Simulation summary

Crystal, Space group, System, Theory, Volume [A^3/atom], experiment
orthorhombic CaPd₂Cu₃ intermetallic, #65, -, r2SCAN, 16.0, -
orthorhombic Ti₂VIn intermetallic, #63, -, r2SCAN+rVV10, 17.4, -
monoclinic Zr₁₂Si₃O₃₂PCl, #5, spin-unpolarized, r2SCAN, 10.9, -
Zr16PtAs15, Im-3m, -, r2SCAN, 20.4, -
hexagonal ordered Sc₁.₅Ga₀.₅N, #194, -, r2SCANh, 14.2, -
Ca8Mg8(NO4)(AsO4)7F8, C2, -, r2SCAN, 11.9, -
elpasolite-type N₂H₈NaAlF₆, -, -, r2SCAN, 8.1, "volume = 8.07 Å³/atom (295 K, diffraction)"
hexagonal niobium vanadium selenide (NbV₃Se₈), #187, -, r2SCAN+rVV10, 21.0, -